First-principles data

CaN (R-3m) by r²SCAN (remark: the magnetic order is undecided) → largest local moment 0.87 Bohr magnetons, magnetization 0.00 T, magnitude of the spin polarization at the Fermi level 0.0 %, energy by which FM order is favored over the best competing order -2 meV per magnetic atom
monoclinic BaMnO₂ (C2/c) by r2SCAN+U → largest local moment 3.75 Bohr magnetons, magnetization 0.00 T, energy by which FM order is favored over the best competing order -108 meV per magnetic atom
Li2FeI4 (P-42m) by r²SCAN → largest local moment 3.48 Bohr magnetons, magnetization 0.00 T, energy by which FM order is favored over the best competing order -2 meV per magnetic atom
monoclinic Al₂CrSe₄ (C2/m) by r²SCAN → largest local moment 3.47 Bohr magnetons, magnetization 0.00 T, energy by which FM order is favored over the best competing order -2 meV per magnetic atom
orthorhombic NiFeO₂(OH)₂ (Fdd2) by r²SCAN → largest local moment 3.12 Bohr magnetons, magnetization 0.38 T, magnitude of the spin polarization at the Fermi level 98 %, energy by which FM order is favored over the best competing order -59.5 meV per magnetic atom
tetragonal Sr₃MnFe₂O₈ (P4/mmm) by r²SCAN → largest local moment 3.52 Bohr magnetons, magnetization 0.00 T, magnitude of the spin polarization at the Fermi level 0.0 %, energy by which FM order is favored over the best competing order -130.3 meV per magnetic atom
tavorite-type LiCo(SO₄)F by r²SCAN (remark: the magnetic order is undecided) → largest local moment 2.59 Bohr magnetons, magnetization 0.40 T, energy by which FM order is favored over the best competing order -8 meV per magnetic atom
LaMnGeF (P4/nmm) by r2SCAN+rVV10 → largest local moment 3.79 Bohr magnetons, magnetization 0.00 T, magnitude of the spin polarization at the Fermi level 0.0 %, energy by which FM order is favored over the best competing order -300.4 meV per magnetic atom
triclinic Mg₃Fe₉Cr₄O₂₄ (P1) by r²SCAN → largest local moment 3.75 Bohr magnetons, magnetization 0.00 T, energy by which FM order is favored over the best competing order -189 meV per magnetic atom
TlCo2Se2 (I4/mmm) by GGA-PBEsol (remark: the magnetic order is undecided) → largest local moment 0.61 Bohr magnetons, magnetization 0.00 T, magnitude of the spin polarization at the Fermi level 0.0 %, energy by which FM order is favored over the best competing order 0.0 meV per magnetic atom [experimental value: ordered moment = 0.46 μB (for Co, incommensurate helical structure, moments in ab-plane, neutron diffraction)]
trigonal V₅F₁₈ (P3̄1m) by r2SCAN+U (remark: the magnetic order is undecided) → largest local moment 1.54 Bohr magnetons, magnetization 0.22 T
CeTa2O6 (P-1) by GGA-PBE → largest local moment 0.93 Bohr magnetons, magnetization 0.09 T, energy by which FM order is favored over the best competing order 0.0 meV per magnetic atom
monoclinic ZnMn₂S₃ (Cm) by r2SCAN+rVV10 → largest local moment 4.16 Bohr magnetons, magnetization 0.00 T, energy by which FM order is favored over the best competing order -148 meV per magnetic atom
tetragonal Ba₂CuGe₂O₇ (P4̄2₁m) by r²SCAN (remark: the magnetic order is undecided) → largest local moment 0.68 Bohr magnetons, magnetization 0.00 T, energy by which FM order is favored over the best competing order -3 meV per magnetic atom
monoclinic Mn₂F₅ (C2/c) by r²SCAN → largest local moment 3.97 Bohr magnetons, magnetization 0.00 T, energy by which FM order is favored over the best competing order -6 meV per magnetic atom
CaEu2H6 (I4/mmm) by r2SCAN+rVV10 (remark: the magnetic order is undecided) → largest local moment 6.54 Bohr magnetons, magnetization 1.28 T, magnitude of the spin polarization at the Fermi level 86 %, energy by which FM order is favored over the best competing order 0.0 meV per magnetic atom
RbCrF3 (P4/mbm) by r2SCAN+U → largest local moment 3.10 Bohr magnetons, magnetization 0.00 T, energy by which FM order is favored over the best competing order -4 meV per magnetic atom
VPO4·2H2O (P21/c) by r2SCAN+U+rVV10 (remark: the magnetic order is undecided) → largest local moment 1.55 Bohr magnetons, magnetization 0.21 T
tetragonal Sr₂CuO₂Br₂ (I4/mmm) by r2SCAN+rVV10 → largest local moment 0.50 Bohr magnetons, magnetization 0.00 T, energy by which FM order is favored over the best competing order -79 meV per magnetic atom
tetragonal NbVO₄ (P4̄2₁m) by r2SCAN+rVV10 → largest local moment 1.45 Bohr magnetons, magnetization 0.00 T, energy by which FM order is favored over the best competing order -3 meV per magnetic atom
trigonal SrGeOsO₆ (P312) by r²SCAN → largest local moment 0.80 Bohr magnetons, magnetization 0.00 T, energy by which FM order is favored over the best competing order -20 meV per magnetic atom
monoclinic K₂LiFe₃Se₄ (C2/m) by r²SCAN → largest local moment 3.20 Bohr magnetons, magnetization 0.00 T, energy by which FM order is favored over the best competing order -46 meV per magnetic atom
AgCrO2 (C2/m) by GGA-PBEsol → largest local moment 2.23 Bohr magnetons, magnetization 0.00 T, energy by which FM order is favored over the best competing order -59 meV per magnetic atom
Ag2FeCrO4 (P2/m) by r²SCAN → largest local moment 3.90 Bohr magnetons, magnetization 0.24 T, energy by which FM order is favored over the best competing order -38 meV per magnetic atom
triclinic Fe₂O₃ (P1̄) by r2SCAN+U → largest local moment 3.99 Bohr magnetons, energy by which FM order is favored over the best competing order -194 meV per magnetic atom [experimental value: Fe2O3 (α, R-3c): ordered moment = 4.9 μB (for Fe, 4.2 K)]
hexagonal YReSi (P6̄2m) by r²SCAN → largest local moment 0.44 Bohr magnetons, magnetization 0.14 T, magnitude of the spin polarization at the Fermi level 51 %, energy by which FM order is favored over the best competing order 3.4 meV per magnetic atom
tetragonal ScMnGa (P4₁22) by r²SCAN → largest local moment 3.39 Bohr magnetons, magnetization 0.00 T, magnitude of the spin polarization at the Fermi level 0.0 %, energy by which FM order is favored over the best competing order -169 meV per magnetic atom
K2Ti3Se6 (P-31m) by GGA-PBE → largest local moment 0.55 Bohr magnetons, magnetization 0.08 T, magnitude of the spin polarization at the Fermi level 73 %, energy by which FM order is favored over the best competing order 0.4 meV per magnetic atom
U2AsP (R-3m) by GGA-PBE → largest local moment 1.86 Bohr magnetons, magnetization 0.00 T, magnitude of the spin polarization at the Fermi level 0.0 %, energy by which FM order is favored over the best competing order -16 meV per magnetic atom
CrMoBr2Cl4 (Fdd2) by r2SCAN+U+rVV10 → largest local moment 2.81 Bohr magnetons, magnetization 0.35 T, energy by which FM order is favored over the best competing order 5 meV per magnetic atom
AgLa2FeO6 (P21/c) by GGA-PBE → largest local moment 2.23 Bohr magnetons, magnetization 0.00 T, energy by which FM order is favored over the best competing order -3 meV per magnetic atom
CoS2 (Pa-3) by GGA-PBE → largest local moment 0.90 Bohr magnetons, magnetization 0.28 T, magnitude of the spin polarization at the Fermi level 97 %, energy by which FM order is favored over the best competing order 31 meV per magnetic atom [experimental value: ordered moment = 0.85 μB (for Co, neutron diffraction), saturation moment per atom = 0.28 μB (ground state)]